Formula	Space group	System	Theory	Remark	Result	experiment
cubic Laves phase PbAu2	-	(001) plane strained biaxially by +2%	PBEsol	-	mass density 15.70 g/cc; average distance from each atom to its closest neighbor 2.946 angstrom; min. Au–1NN distance 2.802 angstrom; longest Au–neighbour distance in the first coordination sphere 2.867 angstrom; perpendicular strain ε⊥ along the (001) normal -2.714 %	-
ringwoodite (magnesium orthosilicate)	-	(001) plane strained biaxially by -3%	PBEsol	-	strain energy Es 21.33 meV atom⁻¹; average in-plane stress (σxx + σyy)/2 (tensile > 0) -12.41 GPa	-
rhombohedral Ga10MoNb	R-3	-	PBE	doubtful: it includes the strain energy of another functional's geometry	formation energy from the elements -0.09 eV per atom	-
cubic perovskite CsCaCl3	Pm-3m	-1.5% biaxial strain in the (110) plane	PBE	-	lowest q = 0 optical phonon frequency ν_opt (minus sign if imaginary) 40.15 cm^-1	-
monoclinic TaZrTi2Si4	Pm	-	PET-OMat-S (machine-learned potential)	without LO-TO splitting	top zone-centre optical mode 432 cm^-1	-
monoclinic ordered W0.2Mo0.8S2	Cm	-	PBE+D3(BJ)	doubtful	electron effective mass m* 0.59 m0	-
Ga5P2As2Sb	I-4m2	+3.6% biaxial strain in the (001) plane, other dimensions held	PBEsol	-	strain energy Es 26.23 meV atom⁻¹; average in-plane stress (σxx + σyy)/2 (tensile > 0) 4.908 GPa	-
monoclinic Zr2HfO6	C2	-1.2% axial strain in the [100] direction	PBEsol	-	volume 24.8 A^3/atom	-
InS	-	sheet, +3.2% uniaxial strain in its plane, at right angles to a shortest lattice vector, other dimensions held	PBEsol	-	strain energy Es 5.985 meV atom⁻¹; uniaxial stress (tension positive) 1.878 N/m	-
trigonal ordered InP0.5As0.5	P3m1	(0001) plane strained biaxially by +1%	PBEsol	-	lowest q = 0 optical phonon frequency ν_opt (minus sign if imaginary) 29.25 cm^-1	-
Ge4SSe3	Pm	at 6 GPa	GW (G₀W₀@PBE)	-	theoretical minimum direct energy gap 0.911 eV	-
rhombohedral Sn2AgIrHf2	R3m	-1.6% axial strain in the [1-100] direction	SCAN	doubtful	electron effective mass m* 0.47 m0	-
RbAu	Pm-3m	-	PBEsol0	-	theoretical band gap 1.08 eV	-
AuInPCl	Pmn21	-	MACE-MPA-0 (machine-learned potential)	doubtful: it includes the strain energy of another functional's geometry	formation energy from the elements -0.18 eV per atom	-
tetragonal ordered In0.5Ga0.5O	P4mm	-	MACE-MPA-0 (machine-learned potential)	doubtful: it includes the strain energy of another functional's geometry	formation energy from the elements -1.23 eV per atom	-
smithsonite (ZnCO3)	R-3c	-	PBEsol	-	direction-averaged hole mass mh (harmonic mean) 1.659 m0	-
orthorhombic ordered Si0.5Ge0.5	Pmma	uniaxial strain ∥ [001]: +3.6%, transverse dimensions constant	HSE06	doubtful: it includes the strain energy of another functional's geometry	strain energy Es 21.36 meV atom⁻¹	-
VTaSe4	Cmmm	-	PBE	-	mass density 6.631 g/cc; average distance from each atom to its closest neighbor 2.516 angstrom; unit-cell edge length a 8.666 angstrom; b lattice parameter 8.861 angstrom; c 3.573 angstrom; ⟨d⟩ from the V site to its 6 NNs 2.520 angstrom	-
hexagonal PbPtBa	P-6m2	-	PBE	-	mean density of states in a window of roughly ±0.2 eV centred on EF 0.637 states/eV per atom; Fermi-surface average of vF 5.419 10⁵ m/s	-
trigonal ordered TiSe0.5Te1.5	P-3m1	-	PBE	doubtful: it includes the strain energy of another functional's geometry	formation energy from the elements -0.70 eV per atom	-
tetragonal Pb2CO2	I-4m2	-	PBE+D3(BJ)	-	formation energy from the elements 0.21 eV per atom	-
tetragonal Mo2CdCaO8	I-4	-	SevenNet-l3i5 (machine-learned potential)	without LO-TO splitting	top zone-centre optical mode 830 cm^-1	-
monoclinic ordered Sn0.5Si0.5O2	C2	+2.4% biaxial strain in (010), no Poisson relaxation	PBEsol	-	theoretical band gap 2.30 eV	-
tetragonal HgK2O2	I4/mmm	-	MACE-MPA-0 (machine-learned potential)	-	volume 22.7 A^3/atom	volume = 21.47 Å³/atom (diffraction)
hexagonal LaI3 (lanthanum iodide)	P63/m	-	PBE	-	theoretical minimum direct energy gap 2.203 eV	-
cubic PbZrBa2O6	Fm-3m	+1.5% biaxial strain in (111), no Poisson relaxation	PBE	-	electron effective mass m* 0.36 m0	-
rhombohedral Sn2ZnCdO6	R3	(0001) plane strained biaxially by -0.5%	SevenNet-0 (machine-learned potential)	-	volume 12.7 A^3/atom	-
orthorhombic TiPN3	Amm2	-	HSE06	-	theoretical minimum direct energy gap 1.570 eV	-
ScNbO4	Cmmm	-	PBE	-	longest Sc–neighbour distance in the first coordination sphere 2.170 angstrom	-
B3 aluminum phosphide	-	-	PET-MAD-S 1.6 (machine-learned potential)	-	volume 20.5 A^3/atom	-
K3NaCu4Mo4N8	I-4m2	at 4.5 GPa	PBE	-	unit-cell edge length a 7.211 angstrom; c 11.92 angstrom; mass density 4.770 g/cc; average distance from each atom to its closest neighbor 2.137 angstrom; min. N–1NN distance 1.964 angstrom; longest N–neighbour distance in the first coordination sphere 2.116 angstrom	-
rhombohedral Be5Hg2S6Te	R3m	-	PBEsol	-	formation energy from the elements -0.60 eV per atom	-